First-principles data

* Zr3SiC4 (P-43m): SevenNet-l3i5 (machine-learned potential) shear modulus (Hill average) 37.77 GPa, Young's modulus (Hill average) 103.9 GPa, elastic constant C11 171.3 GPa, elastic constant C12 123.1 GPa, elastic constant C44 51.08 GPa, Poisson's ratio (Hill average) 0.376
* hcp Fe, strained +1.12% in shear between [1-100] and [11-20]: LDA computed band gap 0.00 eV [expt.: unstrained Fe (Im-3m): band gap 0 eV (a metal, no gap)]
* Sc3GaB (Pm-3m), at 6 GPa: PBEsol volume 17.9 Å³ per atom
* zinc-blende Si0.5Ge0.5 (F-43m): GFN1-xTB (tight binding) bulk modulus 77 GPa